First-principles data

| crystal | symmetry | case | method | volume [Å³ per atom] | observed |
|---|---|---|---|---|---|
| A15 Cr3Pt | Pm-3n | at 10 GPa | PBEsol | 12 | Cr3Pt (Pm-3n) at ambient pressure: volume 13.03 Å³/atom (diffraction) |
| barium strontium bromide Ba2SrBr6 | No. 189 | - | HSE06 | 33 | - |
| sodium tin antimonide NaSnSb | No. 186 | - | PET-OMAD-S (machine-learned potential) | 31 | - |
| V2SSe3 | No. 31 | (001) biaxial strain, ε = +1.5% | r2SCAN+rVV10 | 20 | - |
| CoAu7Si2 | I4/mmm | - | PBEsol | 17 | - |
| In5Ga3As5Sb3 | No. 160 | - | r2SCAN | 29 | - |
| cesium rubidium calcium phosphide CsRbCa2P2 | No. 99 | - | r2SCAN | 34 | - |
| KOsOCl4 | No. 12 | +1.6% [010] uniaxial strain | r2SCAN+D3(BJ) | 22 | - |
| Na2Sc2As2O | No. 139 | - | PBEsol | 20 | - |
| Hf3Sn2 | P4/mbm | - | optB88-vdW | 23 | - |
| LuSi2 | I41/amd | - | optB88-vdW | 19 | LuSi2 (P6/mmm): volume 16.31 Å³/atom (diffraction) |
| CHP5O3 | No. 9 | - | HSE06+D3 | 14 | - |
| strontium iron tungstate (Sr2FeWO6) | No. 225 | - | PBEsol | 12 | Sr2FeWO6 (P21/c): volume 12.57 Å³/atom (diffraction) |
| Sn8Ge7Si | No. 156 | (11-20) biaxial strain, ε = +1% | PBEsol | 29 | - |
| Pt3Pd2In intermetallic | No. 70 | (001) biaxial strain, ε = -2% | PET-OMAD-S (machine-learned potential) | 15 | - |
| cadmium titanium vanadium oxide CdTiVO4 | No. 8 | - | r2SCAN | 11 | - |